Simulation summary

HSE06+D3 predicts that C6H14N4O4S2 (P-1, triclinic) (pressure: 2 GPa) has a longest O bond length in the first coordination shell of 1.436 Å and a volume strain εV of -12.17 %.
r2SCAN meta-GGA gives MnNa2TeO6 (R3, rhombohedral) (spins antiparallel between neighbouring (10-11) planes) a magnetic moment per atom of 0.0 μB per atom.
SevenNet-l3i5 (machine-learned potential) gives Mo2CdCaO8 (I-4, tetragonal) a C44 of 16.68 GPa, a Poisson's ratio (Hill) of 0.371, a polycrystalline longitudinal sound velocity of 4.743 km s⁻¹, a polycrystalline shear wave velocity of 2.146 km s⁻¹ and a Debye temperature (elastic) of 303.7 K.
DFT (PBEsol) predicts that Ni2Fe (Pnma, orthorhombic) has a magnetic moment per atom of 1.3 μB per atom. In the lab, Ni2Fe (alloy, Fm-3m) shows a saturation moment per atom of 1.444 μB (2 K, SQUID).